DFT results

Formula	Space group	System	Theory	Result	lab value
IrPt	C2/m	at 4 GPa	GGA-PBE	average DOS within approximately ±0.2 eV of the Fermi level 1.280 states/eV per atom; mean Fermi velocity ⟨vF⟩ 3.913 10⁵ m/s	-
TaW2Cr2	I4/mmm	-	GGA-PBE	computed VBM–CBM gap 0.00 eV	-
InAl2PAs2	I-4m2	at 0.5 GPa	PW91	reciprocal of the direction-averaged inverse hole effective mass 0.192 m_0	-
In3AlGaN2P3	Cm	on the lattice of In3AlGaN2As3	GGA-PBE	avg. NN distance rNN 2.227 Å; mean distance between the phosphorus site and the 4 closest atoms 2.541 Å	-
SrBiO2I	Cmcm	+1% biaxial strain in the (010) plane	r²SCAN+D4	lowest zone-center optical phonon frequency (negative if imaginary) 55.86 cm⁻¹; direction-averaged optical dielectric constant 4.508; orientationally averaged refractive index in the long-wavelength limit 2.123	-
Mo3S5Te	-	2D slab, +1% biaxial strain in its plane	GGA-PBE	effective mass of electrons 0.47 m_0	-
HfMoN2	Pmm2	-	SevenNet-0 (machine-learned potential)	ΔEf -0.97 eV per atom	-
HfPtS2Se2	P3m1	+2% uniaxial strain along [1-100], other dimensions held	PBE+D3(BJ)	reciprocal of the direction-averaged inverse hole effective mass 1.024 m_0; strain energy per atom 3.679 meV per atom; axial stress under uniaxial loading (tensile positive) 2.779 GPa	-
NbP (niobium phosphide)	I41md	-2% uniaxial strain along [001]	GGA-PBEsol	lattice constant a 3.337 Å; cell parameter along the c axis 11.06 Å; mass density 6.684 g/cm^3; avg. NN distance rNN 2.506 Å; min. Nb–1NN distance 2.506 Å; longest Nb–neighbour distance in the first coordination sphere 2.523 Å	unstrained NbP (I41md): a = 3.331, c = 11.365 Å; unstrained NbP (tetragonal, I41md): density 6.54 g/cm³ (theoretical density)
PbSnO2	P4mm	+2% uniaxial strain along [001], other dimensions held	PBE+D3(BJ)	effective mass of electrons 0.28 m_0	-
CaH2O2	P-3m1	+4.5% biaxial strain in the (0001) plane, other dimensions held	GW (G0W0@PBE)	computed direct band gap 6.416 eV	-
Sn2FeNbO6	P4/mmm	-	MACE-MPA-0 (machine-learned potential)	lowest zone-center optical phonon frequency (negative if imaginary) -198.1 cm⁻¹	-